DFT results

According to DFT-r2SCAN, Fe2PrSi2 [I4/mmm] has a heat of formation of -0.5 eV per atom.
At the r2SCAN+rVV10 level, WLiKCl6 [Pmmm] shows a heat of formation of -1.5 eV per atom.
At the DFT-r2SCAN level, TlLuO2 [R-3m] shows a heat of formation of -2.5 eV per atom.
According to DFT-PBE, Ta [Fd-3m] has a heat of formation of 0.1 eV per atom.
According to r2SCAN+U, honeycomb-ordered Ni2Na3SbO6 has a heat of formation of -1.7 eV per atom.
At the DFT-r2SCAN level, MgGe3O6 [R-3] shows a heat of formation of -1.9 eV per atom.
According to DFT-PBE, Y2RbH6 [I4/mmm] has a heat of formation of -0.4 eV per atom.
According to DFT-r2SCAN, LiInS2 [Pm] has a heat of formation of -1.1 eV per atom.
At the r2SCAN+rVV10 level, Mn2Rb9Sb2Cl7 [I4/mmm] shows a heat of formation of -1.7 eV per atom.
According to DFT-PBEsol, SrCuP [P63/mmc] has a heat of formation of -0.9 eV per atom.
At the DFT-r2SCAN level, SrPbFeOsO6 [P1] shows a heat of formation of -1.8 eV per atom.
At the DFT-PBE level, Co3NbB2 [P6_422] (spin polarization neglected) shows a heat of formation of -0.5 eV per atom.
At the DFT-PBE level, LiBO2 [Pmc2_1] shows a heat of formation of -2.3 eV per atom. When LiBO2 (P21/c) is measured, the formation enthalpy is -1022 kJ/mol (at 298 K).
At the DFT-PBE level, CrRb2F6 [Fm-3m] shows a heat of formation of -2.8 eV per atom.
According to DFT-r2SCAN, Cu4Pd3 [R-3m] has a heat of formation of 0.1 eV per atom.
According to DFT-r2SCAN, ZrIr2Sn2Sb [P3m1] has a heat of formation of -0.7 eV per atom.
According to DFT-PBE, Mn2CuNaS3 [Fmmm] has a heat of formation of -0.7 eV per atom.
According to r2SCAN+rVV10, Mn2IBrCl2 [R3m] has a heat of formation of -1.3 eV per atom.
According to r2SCAN+rVV10, PdBrCl [C2/m] has a heat of formation of -0.5 eV per atom.
At the DFT-r2SCAN level, ZnLi2SiO4 [C222_1] shows a heat of formation of -2.5 eV per atom.
At the DFT-PBE level, AlKSeS [I2_12_12_1] shows a heat of formation of -1.2 eV per atom.
According to DFT-r2SCAN, BaPd2As4 [I4/mmm] has a heat of formation of -0.6 eV per atom.
According to r2SCAN+U+rVV10, ReVCl6 [P-31m] has a heat of formation of -1.1 eV per atom.
At the r2SCAN+rVV10 level, Nb2ZnS4 [Fd-3m] (spin polarization neglected) shows a heat of formation of -1.0 eV per atom.